First-principles data

formula & space group & system & measured & functional & remark & calculated energy gap [eV] \\
\hline
Pt$_2$Sn & I4/mmm & (100) facet, 7.8 Å thick & - & hybrid DFT (HSE06) & - & 0.00 \\
ZrS & P4/nmm & (100) facet, 16.1 Å thick & bulk ZrS (NaCl type, Fm-3m): band gap 0 eV (a metal, no gap) & r2SCAN+SOC & - & 0.00 \\
ordered Ge$_{0.5}$Si$_{0.5}$C & Ama2 & (100) facet, 13.2 Å thick & - & rMS-RPBEl & doubtful: the cells may differ in a second way, such as a distortion that only some of them made, so their differences needn't come from the stated change & 0.00 \\
alpha-CuAlBr$_4$ & - & (101) facet, 5.0 Å thick & bulk CuAlBr4 (P-42c): optical gap 4.39 eV (powder, diffuse reflectance onset) & hybrid DFT (HSE06) & - & 4.51 \\
SrSc$_2$SnO$_6$ & R3 & - & - & hybrid DFT (HSE06) & - & 5.67 \\
Ca$_5$Ag & P4/mmm & - & - & DFT (r2SCAN) & - & 0.00 \\
FePd$_5$ & Cmmm & (010) facet, 11.4 Å thick & - & DFT (r2SCAN) & - & 0.00 \\
MnReIr$_8$ & P4/m & - & - & hybrid DFT (HSE06) & - & 0.00 \\
LaCo$_2$Ga$_5$ & Immm & (100) facet, 9.9 Å thick & - & BEEF-vdW & - & 0.00 \\
half-Heusler HfPtPb & - & - & - & hybrid DFT (HSE06) & - & 1.02 \\
B19 MoRh & - & (100) facet, 11.0 Å thick & bulk MoRh (phase not stated): band gap 0 eV (a metal, no gap) & HSE03 & - & 0.00 \\
SrV$_2$O$_6$ & C2/m & (010) facet, 3.6 Å thick & - & hybrid DFT (HSE06) & - & 3.94 \\
KAlSTe & I2$_1$2$_1$2$_1$ & - & - & hybrid DFT (HSE06) & - & 3.81 \\
Al$_2$NP & Pmc2$_1$ & (110) facet, 6.0 Å thick & - & HISS & - & 3.39 \\
Sr$_2$Zn$_3$As$_2$O$_2$ & I4/mmm & - & - & hybrid DFT (HSE06) & - & 1.56 \\
corundum-type V$_2$O$_3$ & R-3c & (10-11) facet, 4.0 Å thick & bulk V2O3 (phase not stated): band gap 0.6 eV (approximate, insulating phase below about 150 K) & HISS & doubtful & 2.20 \\